Simulation summary

Mo2GaC (R3m, No. 160) was studied in HSE, where its volume equals 13.0 Å³ per atom. ScInW2O8 (P-3m1, No. 164) (at 2 GPa) was studied in WC, where its calculated band gap equals 2.88 eV. Zn5S4Te (P3m1) was studied in PET-OMAD-S (machine-learned potential), where its lowest optical phonon at the zone centre (negative if imaginary) equals 18.82 cm⁻¹. Cs2GeCl5I (I4mm, No. 107) was studied in r²SCAN, where its volume equals 33.3 Å³ per atom. Within r²SCAN, NaTl3Br4 (Cmmm) (+1% uniaxial strain along [010]) is found to have an energy relative to the unstrained cell of 0.436 meV/atom and a uniaxial stress, positive in tension of 0.393 GPa. Within rigid-ion Morse (force field), Mg2GeO4 (magnesium orthogermanate) (Fd-3m, No. 227) (+1.2% uniaxial strain along [001]) is found to have a volume of 10.4 Å³ per atom. Experiment gives unstrained Mg2GeO4 (Fd-3m) a volume of 10.01 Å³/atom (diffraction). TaCo2Al (Fm-3m) (-2.25% biaxial strain in the (001) plane) was studied in LDA, where its net moment equals 0.21 μB per atom. Measurements on unstrained TaCo2Al (L2_1, Fm-3m) find a saturation moment per atom of 0.375 μB. Within HSE, La2AuSi (Pmmm, No. 47) is found to have a calculated band gap of 0.00 eV. Within r2SCAN+D3(BJ), Mg3N2 (trimagnesium dinitride) (P63/mmc, No. 194) (remark: without LO-TO splitting) is found to have a top optical phonon of 703 cm⁻¹. Within HSE, CsLiPtF6 (P312, No. 149) (on the lattice of RbLiPtF6) is found to have a calculated band gap of 4.93 eV. KHO (Cmc21, No. 36) was studied in r²SCAN, where its lowest optical phonon at the zone centre (negative if imaginary) equals 66.38 cm⁻¹, its mean electronic relative permittivity equals 2.365 and its long-wavelength refractive index (mean over directions) equals 1.538. Experimentally, KHO (P21/m) has a refractive index of 1.492 (at 589 nm, middle principal value). Within HSE, HgZn3SeTe3 (P3m1, No. 156) is found to have an energy of formation of -0.55 eV per atom.